First-principles data

[DFT-PBE] HfGeO4 (Cmmm): average volume per atom = 11.3 Å^3/atom; vs lab value: HfGeO4 (I41/a): volume = 10.34 Å³/atom (diffraction)
[GFN1-xTB (tight binding)] monoclinic ordered Si2.5Ge0.5N4 (Pm, monoclinic), +1.5% strain applied along the [100] axis: computed minimum vertical band gap = 5.112 eV
[PBE+D4] rhombohedral InGa2AlAs4 (R3m, rhombohedral), -3% strain applied along the [0001] axis: energy relative to the unstrained structure = 8.133 meV/atom, uniaxial tensile stress (negative in compression) = -3.561 GPa
[DFT-PBE] hexagonal HfWO2 (P-6, hexagonal), with the lattice vectors of TiWO2: density of states N(E) averaged over approximately EF ± 0.4 eV = 0.493 states/eV per atom
[DFT (r2SCAN)] trigonal GaB2PAs2 (P3m1, trigonal): lattice constant a = 3.536 Å, lattice parameter c = 8.760 Å, calculated density = 4.766 g/cm^3, avg. NN distance rNN = 2.077 Å
[DFT-PBEsol] NbSiC2 (P3m1): average volume per atom = 12.1 Å^3/atom
[PET-OMAD-S (machine-learned potential)] ZrTiO4 (Cmmm), +2.25% uniaxial strain along [010]: average volume per atom = 11.7 Å^3/atom
[DFT-PBEsol] tetragonal NbZr3O8 (P-4m2, tetragonal), external pressure of 3 GPa: (V − V0)/V0 = -1.484 %
[DFT (r2SCAN)] 10H-carborundum (P3m1, trigonal), +3.6% (0001) biaxial strain: average high-frequency dielectric constant = 6.810; vs lab value: unstrained SiC (phase not stated): electronic permittivity = 6.7 (approximate)
[DFT (r2SCAN)] trigonal NbMoN2 (P-3m1, trigonal), +2.4% (10-10) biaxial strain: density of states N(E) averaged over approximately EF ± 0.2 eV = 0.424 states/eV per atom, average band velocity magnitude at EF = 5.570 10⁵ m/s, energy relative to the unstrained structure = 25.32 meV/atom, direction-averaged in-plane stress σip (positive for tension) = 15.60 GPa
[WC] tetragonal Li2MnCoP2 (P-4m2, tetragonal): heat of formation = -0.68 eV atom⁻¹
[MACE-MPA-0 (machine-learned potential)] BiScO3 (R3c): average volume per atom = 14.2 Å^3/atom; vs lab value: BiScO3 (C2): volume = 13.73 Å³/atom (diffraction)
[SevenNet-l3i5 (machine-learned potential)] monoclinic GeCSi6 (Pm, monoclinic), -4.5% (001) biaxial strain: energy relative to the unstrained structure = 28.38 meV/atom, direction-averaged in-plane stress σip (positive for tension) = -5.394 GPa
[DFT-PBEsol] trigonal GeSi2 (P3m1, trigonal), with the lattice vectors of SnSi2: second-order elastic constant C33 = 107.2 GPa, second-order elastic constant C44 = 44.57 GPa, Poisson's ratio from the Hill-averaged bulk and shear moduli = 0.043, polycrystalline longitudinal elastic wave velocity vl = 5.874 km s⁻¹, polycrystalline transverse sound velocity = 4.059 km s⁻¹, Debye temperature ΘD from the average sound velocity = 452.5 K
[DFT-PBE] MgZn3O4 (Amm2), -1% uniaxial strain along [010]: energy relative to the unstrained structure = 0.504 meV/atom, uniaxial tensile stress (negative in compression) = -1.104 GPa
[MACE-MPA-0 (machine-learned potential)] In2CN (R-3m): second-order elastic constant C44 = 46.67 GPa, Poisson's ratio from the Hill-averaged bulk and shear moduli = 0.306, polycrystalline longitudinal elastic wave velocity vl = 4.700 km s⁻¹, polycrystalline transverse sound velocity = 2.483 km s⁻¹, Debye temperature ΘD from the average sound velocity = 346.7 K
[PBE+D3] trigonal ordered InSe0.75S0.25 (P3m1, trigonal): harmonic mean of the directional hole effective masses = 0.141 m0
[GFN1-xTB (tight binding)] rhombohedral GeBi2Te4 (R3m, rhombohedral), -1.5% (0001) biaxial strain: average volume per atom = 28.2 Å^3/atom; vs lab value: unstrained GeBi2Te4 (R-3m): volume = 29.61 Å³/atom (diffraction)
[DFT-PBE] monoclinic ordered Ge0.25Si0.75O2 (C2, monoclinic): average volume per atom = 15.2 Å^3/atom
[r2SCAN+D3(BJ)] rhombohedral CuAlAsI (R3m, rhombohedral): density of states N(E) averaged over approximately EF ± 0.2 eV = 0.329 states/eV per atom, average band velocity magnitude at EF = 7.543 10⁵ m/s
[DFT-PBEsol] rhombohedral Ti2CO (R-3m, rhombohedral), +1% (11-20) biaxial strain: density of states N(E) averaged over approximately EF ± 0.2 eV = 0.421 states/eV per atom, energy relative to the unstrained structure = 2.834 meV/atom, direction-averaged in-plane stress σip (positive for tension) = 4.690 GPa
[PET-MAD-S 1.6 (machine-learned potential)] hexagonal Nb4VC2N3 (P-6m2, hexagonal): second-order elastic constant C44 = 143.8 GPa
[WC] rhombohedral Nb3Mo3CoAg (R3, rhombohedral), +1.5% (0001) biaxial strain: density of states N(E) averaged over approximately EF ± 0.2 eV = 1.173 states/eV per atom, near-EF spin polarization = 9.68 %, maximum site-projected spin moment = 0.940 μ_B
[PET-OMat-S+D3(BJ) (machine-learned potential)] rhombohedral KLaO2 (R-3m, rhombohedral), +1.2% (10-10) biaxial strain (remark: without LO-TO splitting): highest phonon wavenumber at q = 0 (without LO–TO splitting) = 409 cm⁻¹